DFT results

With PBEsol, we obtain for cobalt-site palladium in ErCoIn5 (P4/mmm) (1/4 substitution) a largest single-site spin moment (m_max) of 2.458 μ_B.

Calculations on Ca4Ni4OF23 (P1) with r2SCAN yield a largest single-site spin moment (m_max) of 0.848 μ_B.

Calculations on a neutral Cd-on-Te antisite in Cd3S2Te (P3m1) (24-atom cell) with r2SCAN yield a largest single-site spin moment (m_max) of 0.000 μ_B.

With EV93, we obtain for HfV2O6 (C2/m) a largest single-site spin moment (m_max) of 1.003 μ_B.

With PBEsol, we obtain for a neutral Cd-on-In antisite (6-fold site) in Cd3In2GeO8 (Cm) (28-atom cell) a largest single-site spin moment (m_max) of 0.143 μ_B.

With r2SCAN+rVV10, we obtain for tetragonal spinel GeCu2O4 (remark: not the ground state) a largest single-site spin moment (m_max) of 0.696 μ_B. In the lab, it shows an ordered moment of 0.89 μB (for Cu, 2 K, neutron powder diffraction).

Calculations on RbErO2 (R-3m) with OFR2 yield a largest single-site spin moment (m_max) of 2.815 μ_B.

Calculations on monoclinic Pb2CoTeO6 (C2/m) with r2SCAN yield a largest single-site spin moment (m_max) of 2.634 μ_B. In experiments on Pb2CoTeO6 (P21/c), the ordered moment is 2.43 μB (for Co, at 5 K, by neutron diffraction, on a powder).

Calculations on the pyroxene-type FeGeO3(001) surface (film 5.0 angstroms in thickness) with HSE12 yield a largest single-site spin moment (m_max) of 3.503 μ_B.

Calculations on the Tl2ReCl2Br4(001) surface (C2/m) (film 11.8 angstroms in thickness) with r2SCAN+rVV10 (remark: not the ground state) yield a largest single-site spin moment (m_max) of 2.010 μ_B.

Calculations on the PbFe2SnO6(110) surface (Pmn21) (film 8.9 angstroms in thickness) with HSE06 (remark: not the ground state) yield a largest single-site spin moment (m_max) of 4.075 μ_B.

With HSE12s, we obtain for the SrFeO2Cl(110) surface (C2/m) (film 10.8 angstroms in thickness) (remark: not the ground state) a largest single-site spin moment (m_max) of 4.144 μ_B.

With r2SCAN, we obtain for NaCeSe2 (R-3m) a largest single-site spin moment (m_max) of 0.998 μ_B.

With r2SCAN, we obtain for the TlCoCl3(10-10) surface (P63/mmc) (film 5.9 angstroms in thickness) a largest single-site spin moment (m_max) of 2.624 μ_B.

Calculations on CsMoO3 (P21/m) with PBEsol yield a largest single-site spin moment (m_max) of 0.859 μ_B.

With HSE06, we obtain for Lu2V3O8 (C2/m) a largest single-site spin moment (m_max) of 1.812 μ_B.

Calculations on CeY3S6 (P21/m) with HSE06 yield a largest single-site spin moment (m_max) of 0.973 μ_B.

Calculations on Ca2FeReO6 (P21/c) with HSE06 (remark: doubtful) yield a largest single-site spin moment (m_max) of 4.106 μ_B. In experiments on Ca2FeReO6 (P21/c), the ordered moment is 4 μB (for Fe, give or take 0.2, in one of two coexisting monoclinic phases, at 2 K, by neutron diffraction, on a powder).

Calculations on PdCuP2O7 (C2) with PBEsol (remark: not the ground state) yield a largest single-site spin moment (m_max) of 0.654 μ_B.

With r2SCAN, we obtain for β-Co2As2O7 (C2/m) a largest single-site spin moment (m_max) of 2.676 μ_B.

Calculations on ScCr2AlO6 (R3) with PBEsol yield a largest single-site spin moment (m_max) of 2.521 μ_B.

Calculations on the Rb2NaMnO4(010) surface (P21/m) (film 14.9 angstroms in thickness) with HSEsol yield a largest single-site spin moment (m_max) of 1.633 μ_B.

With r2SCAN, we obtain for MgGaVS3Se (Cm) a largest single-site spin moment (m_max) of 1.859 μ_B and a median of the optical transition energies of 5.094 eV.

Calculations on lutetium-site tantalum in beta-Lu2Si2O7 (1/6 substitution) with HSE06 (remark: doubtful: two programs disagree under PBEsol) yield a largest single-site spin moment (m_max) of 1.060 μ_B.